Calculations on monoclinic ordered SnS$_{1.5}$Se$_{0.5}$ (Pm) with PBE+D3(BJ) (remark: doubtful) yield an electron effective mass m* of 0.35 m_e.

With PBEsol, we obtain for rhombohedral Hg$_2$S$_4$SeZn$_3$ (R3m) (at the lattice parameters of Cd$_2$Zn$_3$S$_4$Se) a computed direct band gap of 0.332 eV.

With PBEsol, we obtain for monoclinic AuIn$_3$Sn$_4$ (C2/m) (remark: doubtful: it relaxed to a cell whose proportions differ from the given one's by over 8%) a ΔH$_f$ of 0.0 eV atom⁻¹.

Calculations on wurtzite AlN (P63mc) with PBE yield a volume per atom of 11 Å³/atom. Measurements on it find a volume of 10.43 Å³/atom (diffraction).

Calculations on orthorhombic AgLiP$_2$Y (Pmmm) ([010] axis strained uniaxially by +2%) with vdW-DF-cx yield a volume per atom of 17 Å³/atom.

Calculations on SiC (P3m1) with LDA (VWN) yield a computed direct band gap of 2.205 eV. Measurements on SiC (3C, F-43m) find a smallest direct gap of 6.0 eV (298 K).

Calculations on GeBiSbTe4 (C2/m) (+2% biaxial strain in the (001) plane, other dimensions held) with r2SCAN (remark: doubtful: the average over energy may be far from the value at the Fermi level itself, and can even change the other way) yield a N(E) within ~0.4 eV of E$_F$ of 0.386 states/eV per atom.

With HSE06@PBE, we obtain for rhombohedral Cl$_6$Na$_2$Re (R-3) (remark: not the ground state) a total magnetic moment per atom of 0.3 Bohr magnetons per atom.

Calculations on CaMnTe2 (C2/m) with revPBE yield an electron effective mass m* of 0.57 m_e.

Calculations on rhombohedral CNNbTi (R3m) (at the lattice parameters of ZrNbCN) with PBE yield a N(E) within ~0.2 eV of E$_F$ of 0.398 states/eV per atom and a mean magnitude of the group velocity on the Fermi surface of 5.544 10⁵ m/s.

Calculations on tetragonal Cs$_5$FeMn$_2$O$_6$ (I-42d) with PBE+U yield a cell length a of 8.867 angstrom and a length of lattice vector c of 17.40 angstrom.

Calculations on trigonal Mg$_2$P$_2$Sr (P-3m1) (at the lattice parameters of SrMg$_2$As$_2$) with PBE yield a minimum optical phonon frequency ω$_{min}$ at the Γ point (imaginary modes negative) of 101.8 1/cm and an average high-frequency dielectric constant of 7.852.

With PBE, we obtain for trigonal CGe$_2$PbSi$_2$ (P3m1) (at the lattice parameters of SnSi$_2$CGe$_2$) a N(E) within ~0.4 eV of E$_F$ of 0.196 states/eV per atom.

Calculations on monoclinic HfSb$_6$Sr (Cm) with LAK yield a N(E) within ~0.2 eV of E$_F$ of 0.436 states/eV per atom.

Calculations on monoclinic Co$_5$Fe$_8$Ni$_3$ (P2/m) ((001) in-plane biaxial strain of -1.6%) with PBE yield a cell length a of 6.030 angstrom, a lattice parameter b of 3.020 angstrom, a length of lattice vector c of 10.03 angstrom, a theoretical density of 8.390 g cm⁻³, an average nearest-neighbour interatomic distance of 2.440 angstrom and a min. Co–1NN distance of 2.424 angstrom.

With GW (G0W0 from PBE), we obtain for trigonal GeSi$_2$ (P-3m1) (+3.6% biaxial strain in (0001), no Poisson relaxation) a computed bandgap of 0.8 eV.